Within LDA, Rb₂CaCl₂I₂ (I4/mmm, tetragonal) (at 6 GPa) is found to have an average volume per atom of 29.2 Å³/atom. Within r2SCAN, V3NbN4 (I4/mmm) is found to have an average volume per atom of 9.2 Å³/atom. Within r2SCAN, Ti₂BN (Cmcm, orthorhombic) is found to have an average volume per atom of 10.1 Å³/atom. Within HSE06+D3(BJ), InBiS (C2/m) is found to have an average volume per atom of 27.3 Å³/atom. Within r2SCAN-L, Ga₃P₂As (P3m1, trigonal) (+1.5% biaxial strain in the (0001) plane) is found to have an average volume per atom of 21.6 Å³/atom. Ti2CuAl3 (R-3m) (+0.75% biaxial strain in the (11-20) plane) was studied in HSE06, where its average volume per atom equals 15.4 Å³/atom. Within PBEsol, YScIn₆ (P4/mmm, tetragonal) is found to have an average volume per atom of 23.3 Å³/atom. In₅Ga₂P₇ (I4̄m2, tetragonal) was studied in PET-OMAD-S (machine-learned potential), where its average volume per atom equals 23.8 Å³/atom. Within PBEsol, NaLi2BiBr6 (R3) is found to have an average volume per atom of 27.3 Å³/atom. Within LDA, ordered AlP₀.₅Sb₀.₅ (R3m, rhombohedral) (+1.2% biaxial strain in the (0001) plane) is found to have an average volume per atom of 24.4 Å³/atom. Within LDA, InAl₂NAs₂ (Cm, monoclinic) (at 12 GPa) is found to have an average volume per atom of 16.9 Å³/atom. Within HSE12, hexagonal Ni₃Sn is found to have an average volume per atom of 12.4 Å³/atom. When Ni3Sn (P63/mmc) is measured, the volume is 12.89 Å³/atom (diffraction). Mg₂HfIn (P4/mmm, tetragonal) was studied in PBEsol, where its average volume per atom equals 20.6 Å³/atom. ordered In₀.₂Ga₀.₆Al₀.₂As₀.₄Sb₀.₆ (Cm, monoclinic) (at 1.5 GPa) was studied in PET-MAD-S 1.6 (machine-learned potential), where its average volume per atom equals 26.7 Å³/atom. Within PBEsol, Rb2PtSe2 (Immm) is found to have an average volume per atom of 28.6 Å³/atom. Within HSE06, ordered K₀.₅Rb₁.₅PdH₂ (Amm2, orthorhombic) (-2.4% uniaxial strain along [010]) is found to have an average volume per atom of 23.3 Å³/atom.